First-principles data

| Crystal | Symmetry | System | Theory | Remark | Result | lab value |
|---|---|---|---|---|---|---|
| VMnGa | I4mm | +0.75% uniaxial deformation along [001] | PBEsol | - | lowest optical phonon at the zone centre (negative if imaginary) 185.8 cm⁻¹ | - |
| Ca4Cu2SbAsBi2 | Cm | - | HSE06 | - | calculated band gap 0.00 eV | - |
| Hf3TeS2H3Br3 | Cm | - | MACE-MPA-0+D3(BJ) (machine-learned potential) | - | energy of formation -1.28 eV per atom | - |
| Sc4Nb4Sn3Ge | I4mm | - | r²SCAN+SOC | - | calculated band gap 0.00 eV | - |
| WMo3C4 | P-6m2 | - | AM05 | - | calculated band gap 0.00 eV | - |
| Rh2Cu | I4/mmm | - | r2SCAN | - | resistivity times mean free path, ρλ (in the basal plane) 5.230 10⁻¹⁶ Ω m²; resistivity times mean free path, ρλ (along c) 5.456 10⁻¹⁶ Ω m² | - |
| Ca3Al2Te6 | R3 | - | PBEsol | doubtful | static permittivity 12.3 | - |
| InGa2P2As | P1 | - | PBEsol | - | highest zone-centre vibration of the computed cell 358.1 cm⁻¹; energy of mixing from Ga3P2As and In3P2As in the C222 structure 13.90 meV/atom; hole mass (harmonic mean over directions) 0.146 m_e | - |
| FeMn2CoAl2 | I4/mmm | - | HSEsol | - | density of states within about 0.4 eV of the Fermi level 0.328 states/eV per atom; spin polarisation near the Fermi level -30.10 %; largest spin moment on one atom 3.890 μB; energy of mixing from FeCo3Al2 and FeMn3Al2 in the P4/mmm structure 74.50 meV/atom | - |
| Zn4SSe2Te | Pmm2 | - | PBEsol | without LO-TO splitting | top optical phonon 286 cm⁻¹ | - |
| hexagonal diamond elemental silicon | P63/mmc | (10-10) biaxial strain, ε = +3% | r2SCAN | - | energy relative to the unstrained cell 24.60 meV/atom; mean in-plane stress, positive in tension 6.236 GPa | - |
| AgAsO3 | R-3 | - | HSE06 | - | volume 12.0 Å³ per atom | AgAsO3 (Pca21): volume 13.57 Å³/atom (diffraction) |